Formula & Symmetry & Case & Theory & Remark & Result & expt. \\
\hline
tetragonal ZnGeTeO₆(211) surface & P4₂nm, #102 & - & DFT-r2SCAN & may be polar & surface energy 1.35 J/m2 & - \\
triclinic BaSr₁₁Co₆Si₁₂O₄₂ & P1, #1 & - & r²SCAN+U & - & shear modulus 43 GPa; Young's modulus 111 GPa & - \\
calcio-olivine (Ca₂SiO₄) & - & - & DD-RSH-CAM & - & theoretical excess of the least direct gap over the band gap by DD-RSH-CAM 0.13 eV & - \\
YNi2Si2 & I4/mmm & - & DFT-r2SCAN & - & elongation of the equilibrium shape 1; flatness of the equilibrium shape 1.25; mean surface energy of the equilibrium shape 1.71 J/m²; formation energy of a 5 nm particle -0.671 eV per atom; sphericity of the equilibrium shape 0.93 & - \\
D0a NbNi₃ & - & - & DFT-r2SCAN & - & formation energy -0.28 eV/atom & formation enthalpy = -130 kJ/mol (give or take 0.049, by calorimetry) \\
orthorhombic intermetallic Sr₂PdSn₆(113) surface & Cmce, #64 & - & DFT-PBEsol & - & surface energy 0.75 J/m2 & - \\
tetragonal rubidium calcium fluoride Rb₃Ca₂F₇ & I4/mmm, #139 & - & DFT-r2SCAN & - & electronic permittivity by r2SCAN 2.05 & - \\
Y27MgB53 & P-6m2 & - & DFT-r2SCAN & - & density 4.98 g/cm³; energy above competing phases 40 meV/atom; cohesive energy 6.03 eV/atom; states at Fermi level 0.33 per eV per atom & - \\
tetragonal hafnium zinc germanide HfZnGe₂(001) surface & P4/nmm, #129 & - & DFT-r2SCAN & - & adsorption energy of whole NH3 in r2SCAN -0.69 eV & - \\
BaZrTe3 & Pnma & - & r²SCAN+rVV10 & - & net magnetic moment 0.00 μB/atom & - \\
As8Se3S9 & P-1 & (01-1) surface & r²SCAN+rVV10 & - & semilocal electron affinity 4.88 eV; semilocal ionisation energy 5.94 eV & - \\
CsAlO2 & Fd-3m & - & DFT-r2SCAN & - & density 4.75 g/cm³; energy above competing phases -162 meV/atom; cohesive energy 5.26 eV/atom & - \\
orthorhombic intermetallic Pr₃Ni(010) surface & Pnma, #62 & - & RPBE & - & adsorption energy of H by RPBE -0.76 eV; adsorption energy of OH by RPBE -1.98 eV; adsorption energy of H less that of OH by RPBE 1.22 eV & - \\
rhombohedral Sr₃Bi₂Te₂S₄ & R3̄m, #166 & - & the RPA on parting layers (on PBEsol's orbitals, with vdW-DF-cx's spacing and relaxation) & - & exfoliation energy by the RPA 16.2 meV/Å² & - \\
InGa3N4 & Cm & - & DFT-HSE06 & - & theoretical least direct gap 2.18 eV & In0.25Ga0.75N (alloy, wurtzite, P63mc): band gap = 2.71 eV (film, spectroscopic ellipsometry) \\
rhombohedral Rb₆SBr₄(011̄2) surface & R3̄c, #167 & - & r²SCAN+rVV10 & - & surface energy 0.22 J/m2 & - \\
tetragonal intermetallic ZrZn₁₁(100) surface & I4₁/amd, #141 & - & RPBE & on (100), next to Zn & energy of CO2's fragments side by side in RPBE 0.31 eV & - \\
trigonal Ge₂As₂Se₅(0001) surface & P3̄m1, #164 & - & r²SCAN+rVV10 & - & semilocal electron affinity 4.27 eV; semilocal ionisation energy 4.72 eV & - \\
orthorhombic scandium ruthenium silicide Sc₃RuSi₃ & Pnma, #62 & - & DFT-r2SCAN & - & net magnetic moment 0.00 μB/atom & - \\
orthorhombic intermetallic Ca₂In(100) surface & Pnma, #62 & - & r²SCAN+rVV10 & perhaps lowered by a distortion & surface energy 0.80 J/m2 & - \\
orthorhombic hafnium beryllium nitride Hf₃BeN & Cmcm, #63 & - & DFT-r2SCAN & - & shear modulus 108 GPa; Young's modulus 264 GPa & - \\
trigonal BaZrTeO₆ & P3̄1c, #163 & - & DD-RSH-CAM with spin-orbit coupling & - & theoretical excess of the least direct gap over the band gap by DD-RSH-CAM 0.00 eV & - \\
cubic LaAlO₃(110) surface & - & - & DFT-r2SCAN & about 1.4 eV less on a face of like energy; the crystal distorts in a learned potential & semilocal electron affinity 2.67 eV; semilocal ionisation energy 6.69 eV & - \\
hexagonal intermetallic Lu₃Ni₂Ga₄ & P6̄, #174 & - & DFT-r2SCAN & - & density 9.78 g/cm³; energy above competing phases 17 meV/atom; cohesive energy 4.42 eV/atom; states at Fermi level 0.38 per eV per atom & - \\
rhombohedral strontium tin niobium oxide Sr₂₄SnNb₁₅O₆₄ & R3m, #160 & - & DFT-HSE06 & - & theoretical band gap 0.00 eV & - \\
DyRhO3 & Pnma & - & DFT-r2SCAN & - & formation energy -2.47 eV/atom & - \\
Sc3Pt2In3 & P-62m & - & DFT-r2SCAN & - & net magnetic moment 0.00 μB/atom & - \\
rhombohedral manganese tungsten oxide Mn₃WO₆ & R3̄, #148 & V_W (q = 0) & DFT-HSE06 & - & change of the net moment by a vacancy 6 μB & - \\
cubic mercury cadmium zinc selenide Hg₇Cd₂₄ZnSe₃₂ & P4̄3m, #215 & - & r²SCAN+rVV10 & - & net magnetic moment 0.00 μB/atom & - \\
orthorhombic Zr₄BN & Imma, #74 & compare: mixture & BEEF-vdW & - & formation energy in BEEF-vdW -0.785 eV per atom; spread of the formation energy over BEEF-vdW's ensemble 0.103 eV per atom; spread of the energy above the mixture of its competing phases 39 meV per atom; share of the ensemble in which it lies below the mixture of its competing phases 5 % & - \\
orthorhombic indium titanium oxide In₂TiO₅ & Pnma, #62 & - & DFT-r2SCAN & - & net magnetic moment 0.00 μB/atom & - \\
triclinic lutetium aluminum molybdenum oxide Lu₁₇Al₆MoO₃₆ & P1, #1 & - & PBE0 & - & formation energy -3.45 eV/atom & - \\